Calculated properties

trigonal Nb$_3$WSe$_7$Te [P3m1], biaxially strained by +0.75% in the (0001) plane; PBE+D3(BJ); cell volume per atom 21.7 A^3/atom
stishovite (silicon(IV) oxide) [P4$_2$/mnm], under an applied pressure of 6 GPa; rigid-ion Morse (force field); cell volume per atom 8.2 A^3/atom [experiment: SiO2 (P42/mnm) at ambient pressure: volume 7.75 Å³/atom (diffraction)]
hexagonal MgPbS$_2$ [P-6m2]; r2SCAN+rVV10; cell volume per atom 29.6 A^3/atom
monoclinic FeSr$_2$Sb$_2$O$_8$ [C2/m]; PBE+U; cell volume per atom 18.0 A^3/atom
tetragonal Cd$_3$SSe$_2$ [I4/mmm]; GGA-PBEsol; cell volume per atom 21.6 A^3/atom
rhombohedral GaZnPS [R3m], biaxially strained by -1.5% in the (0001) plane; GGA-PBEsol; cell volume per atom 19.3 A^3/atom
monoclinic Ge$_3$SiO$_8$ [C2/m], +0.75% axial strain in the [100] direction; GGA-PBEsol; cell volume per atom 9.1 A^3/atom
Cs2TaVS6 [Fm-3m]; RPBE; cell volume per atom 23.8 A^3/atom